Computed values

## platinum nickel germanide PtNiGe in Pmmn, #59
r2SCAN results
density of states within about 0.2 eV of the Fermi energy: 0.473 states/eV per atom

## gallium(III) antimonide (GaSb) in P3m1, #156
PBE results
unit-cell parameter a: 4.380 angstrom
unit-cell edge length c: 7.221 angstrom

## ordered Pd2Ge0.5Si0.5 in P-6, #174, neutral Ge on the Si site (site 2 of 2), 36-atom cell
PBEsol results
average outward displacement of the defect's nearest neighbors: 0.044 angstrom
maximum displacement of a host atom from its unrelaxed position: 0.056 angstrom

## yttrium scandium nitride YSc5N6 in Pmmm, #47, substitutional Hf impurity at the Sc site (site 2 of 3), 1 in 10
r2SCAN results
unit-cell parameter a: 3.225 angstrom
lattice constant b: 4.591 angstrom
unit-cell edge length c: 9.718 angstrom
avg. dopant–NN distance (6 neighbors): 2.224 angstrom
lattice volume change on a per-atom basis: -0.244 %

## zinc-blende Sn0.5Ge0.5
PBE results
atomic volume: 30 Å³ per atom

## InGa2As3 in R3, Ti substituting for In (site 2 of 2), 1 in 4
LDA results
remark: doubtful: the moment doesn't fit the electron count, so bands are partly filled on this k-mesh
computed energy separation between the highest filled and lowest empty states: 0.000 eV

## (11-20) Al2CS surface in R3m, #160, 6.9 Å film
r2SCAN results
electron affinity: 3.5 eV

## Zn4SnGeSi2N8 in P1, #1
PBE results
computed energy gap: 1.9 eV

## B2 AlRu in Pm-3m, (110) surface, 8.4 Å film
LDA results
computed energy gap: 0.0 eV
experiment: bulk AlRu (Pm-3m): band gap = 0 eV (metallic, no gap)

## hcp titanium
r2SCAN results
density of states within about 0.4 eV of the Fermi energy: 1.068 states/eV per atom

## In2SeS in R3m, sheet, 1 layer
PBE+rVV10L results
remark: doubtful
electron affinity: 4.4 eV

## PdNiGe2 in Pmn21
AM05 results
remark: doubtful: it includes the strain energy of another functional's geometry
ΔEf: -0.4 eV per atom

## LiNiOS in P3m1, (11-20) surface, 7.5 Å film
PBEsol results
density of states within about 0.2 eV of the Fermi energy: 0.580 states/eV per atom

## (001) SC16 gallium monoarsenide surface in Pa-3, #205, 3.5 Å film
PBE results
electron affinity: 3.8 eV
experiment: GaAs (F-43m): electron affinity = 4.07 eV (p-type)

## ZrNbMo4S12 in Cm
PBE+D3(BJ) results
ΔEf: -1.1 eV per atom

## (110) zinc-blende boron antimonide surface, 9.2 Å film
PBEsol results
VBM depth below vacuum: 4.7 eV

## ordered Cs0.5Rb0.5 in P21/m, #11
PBE results
computed energy gap: 0.0 eV

## NiFe intermetallic in C2/m, #12, (100) facet, 16.2 Å film
r2SCAN results
density of states within about 0.2 eV of the Fermi energy: 0.796 states/eV per atom
spin polarization near the Fermi level: -63.38 %
maximum site-projected spin moment: 3.049 μB

## HfTiO4 in P-421m, V substituting for Ti, 1 in 4
LDA results
unit-cell parameter a: 4.657 angstrom
unit-cell edge length c: 6.090 angstrom
avg. dopant–NN distance (6 neighbors): 1.923 angstrom
lattice volume change on a per-atom basis: -0.718 %

## cobalt platinum silicide Co3PtSi4 in R3, #146
LDA results
atomic volume: 11 Å³ per atom

## MoPBr in P63mc, #186, 2D form, 1 layer
PBE+D3(BJ) results
ΔEf: -0.1 eV per atom

## ordered InSb0.75As0.25 in P-43m, #215, neutral O interstitial, 32-atom cell, from the pure elements
PBE results
E_form: -1.1 eV

## TiTaRu2 intermetallic in P4/mmm, #123, (110) facet, 8.8 Å film
PBEsol results
density of states within about 0.2 eV of the Fermi energy: 0.731 states/eV per atom

## Si6CGe5 in P3m1, neutral Si vacancy (site 6 of 6), 36-atom cell
GFN1-xTB (tight binding) results
density of states within about 0.4 eV of the Fermi energy: 0.234 states/eV per atom